Simulation summary

At the GGA-PBEsol level, GaLuO3 (space group #8) shows an ε(0) of 7.7.
At the GGA-PBEsol level, MnMgO2 (space group #123) (remark: not the ground state) shows a density of electronic states g(E) within roughly 0.2 eV on either side of the Fermi level of 0.276 states/eV per atom, an average Fermi velocity of 3.355 10⁵ m/s, a spin polarization around the Fermi energy of -39.72 % and a maximum local spin moment of 2.841 μB.
According to PET-OMat-S (machine-learned potential), Al4YLa3O12 (space group #229) has a min. optical phonon freq. at Γ (imag. as negative) of -135.2 cm-1.
According to optB88-vdW, 1T-HfSe2 (space group P-3m1) has a calculated smallest direct gap of 1.534 eV. Experiment gives HfSe2 (P-3m1) a smallest direct gap of 2.02 eV (1T, reflectivity).
At the MACE-MPA-0 (machine-learned potential) level, bcc Bi shows a volume of 31.4 Å3/atom. Measurements on Bi (R-3m) find a volume of 35.38 Å³/atom (diffraction).
According to GGA-PBE, LaY3O6 (space group #146) has an enthalpy of formation of -3.50 eV/atom.
At the rev-vdW-DF2 level, AlGaNSb (space group #160) (remark: doubtful) shows an average Fermi velocity of 9.106 10⁵ m/s.
According to GGA-PBE, AlN (space group Fm-3m) (-1.5% biaxial strain in the (110) plane) has a min. optical phonon freq. at Γ (imag. as negative) of 456.2 cm-1.
According to r²SCAN, SrSe2 (space group #139) has a calculated bandgap energy of 0.97 eV.
At the PET-OMAD-S (machine-learned potential) level, MoHf2ZrSi8 (space group #21) (remark: without LO-TO splitting) shows a highest Γ-point phonon frequency of 385 cm-1.
According to WC, ordered AlP0.75As0.25 (space group #160) (uniaxially strained by +1% along [11-20], zero transverse strain) has a direction-averaged hole mass mh (harmonic mean) of 0.370 m_0.
According to GGA-PBE, Cd2Mg2SSeTe2 (space group #25) (remark: doubtful) has a direction-averaged hole mass mh (harmonic mean) of 0.315 m_0.
At the LDA level, GaAl3N4 (space group P-43m) shows a volume of 10.5 Å3/atom.
At the HSE level, a two-dimensional (2D) nanosheet of In2SbF shows a calculated smallest direct gap of 1.415 eV.
At the PET-MAD-S 1.6 (machine-learned potential) level, MoTiN (space group #119) (remark: without LO-TO splitting) shows a highest Γ-point phonon frequency of 709 cm-1.
According to PBE0, ordered GaTe0.5Se0.5 (space group #164) (uniaxially strained by +1.5% along [1-100], zero transverse strain) has a calculated smallest direct gap of 1.687 eV. In experiments on GaTe0.5Se0.5 (alloy, monoclinic, C2/m), the band gap is 1.8 eV (nanostructure, photoluminescence).